Crystal & Space group & System & experiment & Functional & Remark & Result \\
\hline
CaTi2O5 & Pmmn & - & - & r2SCAN & - & bulk modulus 73 GPa \\
AlGeBO5 & Pnnm & - & - & r2SCAN & - & bulk modulus 199 GPa \\
Ni2O3 & C2/m & temperature: 300 & - & r2SCAN+U & without scattering by spins & lattice thermal conductivity in its best direction at 300 K by the Boltzmann equation in r2SCAN+U 43.63 W/(m K); mean lattice thermal conductivity with one isotope of each element at 300 K by the Boltzmann equation in r2SCAN+U 25.80 W/(m K); lattice thermal conductivity along a at 300 K by the Boltzmann equation in r2SCAN+U 15.49 W/(m K); lattice thermal conductivity along b at 300 K by the Boltzmann equation in r2SCAN+U 43.63 W/(m K); lattice thermal conductivity along c at 300 K by the Boltzmann equation in r2SCAN+U 11.60 W/(m K) \\
Ge2O3F2 & C2/c & - & - & HSE06 & - & theoretical least direct gap 3.70 eV; theoretical band gap with spin-orbit coupling 3.69 eV \\
NaNbO2 & P63/mmc & temperature: 300 & - & r2SCAN & - & lattice thermal conductivity in its best direction at 300 K by the Boltzmann equation in r2SCAN 42.02 W/(m K); mean lattice thermal conductivity with one isotope of each element at 300 K by the Boltzmann equation in r2SCAN 30.95 W/(m K); share of the heat-carrying phonons' scattering that is by four-phonon collisions at 300 K by the Boltzmann equation in r2SCAN 6.0 %; free path beyond which half of the heat is carried at 300 K by the Boltzmann equation in r2SCAN 41.9 nm; lattice thermal conductivity along a at 300 K by the Boltzmann equation in r2SCAN 42.02 W/(m K); lattice thermal conductivity along b at 300 K by the Boltzmann equation in r2SCAN 42.02 W/(m K) \\
C12H14BN & P1 & - & - & derived from the Bethe-Salpeter equation (on r2SCAN's bands) and from G0W0 with the Bethe-Salpeter equation (from r2SCAN) & - & surplus of the singlet's energy over twice the triplet's 0.27 eV; energy of the lowest triplet exciton 1.08 eV \\
L12 ZrAl3 & - & - & ZrAl3 (I4/mmm): Young's modulus 200 GPa (295 K, Berkovich nanoindentation) & r2SCAN & - & shear modulus 75 GPa; Young's modulus 184 GPa \\
YZr2N3 & P-3m1 & - & - & PBEsol & - & density 6.93 g/cm³; energy above competing phases 31 meV/atom; states at Fermi level 0.25 per eV per atom \\
SbS2 & Fd-3m & - & - & r2SCAN+rVV10 & - & density 4.38 g/cm³; energy above competing phases 111 meV/atom; cohesive energy 3.14 eV/atom; states at Fermi level 0.51 per eV per atom \\
Y4TaN5 & I4 & - & - & r2SCAN, intrinsic part, bands filled at 300 K & - & spin Hall conductivity in r2SCAN with the spin along its own flow 101 ħ/e S/cm; spin Hall conductivity in r2SCAN 33 ħ/e S/cm \\
YAl2N3 & Cmc21 & - & - & an optimally tuned hybrid (PBE-based, with a spin-orbit correction) & - & theoretical excess of the least direct gap over the band gap, by the optimally tuned hybrid 0.16 eV \\
Li2NdAgBi & P4/nmm & compare: mixture & - & RPBE & 4f levels left out & volume in RPBE 23.36 Å³ per atom; formation energy in RPBE -0.503 eV per atom \\
Sn3S4 & Pm-3m & - & - & r2SCAN & - & shear modulus 26 GPa; Young's modulus 70 GPa \\
beta-NaFeO2 & - & - & - & PBEsol+U & - & electronic permittivity 4.30; lowest optical vibration at Γ 97 cm⁻¹; highest vibration at Γ, with the longitudinal shift 719 cm⁻¹; mean frequency of the polar vibrations 310 cm⁻¹ \\
NaZrSb & P4/nmm & - & - & r2SCAN & - & density 4.78 g/cm³; energy above competing phases 158 meV/atom; cohesive energy 3.65 eV/atom; states at Fermi level 0.52 per eV per atom \\
Sn2SeS & Pmn21 & - & - & r2SCAN & - & volume 27.0 Å³ per atom \\
Sc2AuZn & P4/mmm & - & - & r2SCAN & - & net moment 0.00 μB per atom \\
Tl2CaSe2 & R-3m & temperature: 600, bands: hse06, carriers: electrons, doping: 19 & - & phonons at Γ and the response to a field (r2SCAN+rVV10) & - & static permittivity, as AMSET was given it 16.3; polar phonon's effective energy 20 meV \\
Li2CaSnGeTe4 & Cm & - & - & r2SCANh & - & static permittivity 56.1 \\
PrNdTe2 & P4/mmm & - & - & r2SCAN+rVV10 & - & volume 32.1 Å³ per atom \\
Hf3Ta4Mo4Re & R3m & - & - & r2SCAN & - & energy above competing phases 65 meV/atom; states at Fermi level 0.40 per eV per atom \\
MgGe3Se4 & R3m & - & - & r2SCAN+rVV10 & - & density 5.26 g/cm³; energy above competing phases 63 meV/atom; cohesive energy 3.59 eV/atom \\
Sr2AuTe & Cmcm & - & - & r2SCAN+rVV10 & - & volume 33.4 Å³ per atom \\
BaSr3Ti4O12 & P4/mmm & - & - & the Bethe-Salpeter equation for an X-ray absorption spectrum (on r2SCAN's bands) & at one of O's 5 sites & cross-section at the first peak of the O K edge by the Bethe-Salpeter equation 1.76 Mb \\